First-principles data

crystal & symmetry & system & experiment & theory & result \\
\hline
wurtzite gallium(III) phosphide & No. 186 & - & GaP (wurtzite, P63mc): band gap 2.13 eV (nanostructure, 4 K) & GW (G0W0@HSE06) & calculated minimum vertical band gap 2.541 eV \\
InGa₃P₂As₂ & No. 8 & - & - & DSH & calculated minimum vertical band gap 1.823 eV \\
Cu2ZnSnS4 & I-42m & +3% uniaxial strain along [100] & - & r²SCAN & calculated minimum vertical band gap 0.258 eV \\
In₃Al₃NP₅ & No. 156 & +1% uniaxial strain along [1-100] & - & HSE & calculated minimum vertical band gap 0.280 eV; E(ε) − E(0) 0.855 meV atom⁻¹; σ_uniaxial (tensile > 0) 1.243 GPa \\
Hf₂SnZrSe₈ & No. 156 & - & - & HSE & calculated minimum vertical band gap 1.704 eV; hole effective mass mh* harmonically averaged over directions 0.294 m0 \\
Ba₂CaZn₃O₃S₃ & No. 146 & -4.5% biaxial strain in the (0001) plane & - & GGA-PBEsol & calculated minimum vertical band gap 2.753 eV \\
3R-tungsten disulphide & - & +4.5% shear strain between [11-20] and [0001] & unstrained WS2 (3R, R3m): smallest direct gap 2.06 eV (77 K, A exciton transition energy, exciton binding not added) & HSE06+D3 & calculated minimum vertical band gap 2.418 eV; E(ε) − E(0) 0.714 meV atom⁻¹; shear stress τ 0.459 GPa \\
Fr₄ZnAs₂ & No. 166 & - & - & r²SCAN & calculated minimum vertical band gap 0.870 eV \\
BeCd₂ZnSe₄ & No. 160 & - & - & DD-r2SCANH & calculated minimum vertical band gap 2.283 eV \\
Sb2ZrO5 & Cmc21 & - & - & LC-ωPBE & calculated minimum vertical band gap 8.738 eV \\
Ba₄SrTe₅ & No. 166 & +1.2% uniaxial strain along [0001] & - & HSE & calculated minimum vertical band gap 2.782 eV; E(ε) − E(0) 0.647 meV atom⁻¹; σ_uniaxial (tensile > 0) 0.413 GPa \\
Ca₂CdO₃ & No. 164 & - & - & GLLB-SC & calculated minimum vertical band gap 4.801 eV \\
Tl₂ICl & No. 38 & +1% biaxial strain in the (001) plane, other dimensions held & - & HSE & calculated minimum vertical band gap 2.354 eV \\
CaSnF₆ & No. 12 & - & - & DSH & calculated minimum vertical band gap 12.96 eV \\
Ag₃TaS₃Te & No. 160 & - & - & DFT-LDA & calculated minimum vertical band gap 2.119 eV \\
In₇PAs₆ & No. 160 & - & - & HISS & calculated minimum vertical band gap 0.785 eV \\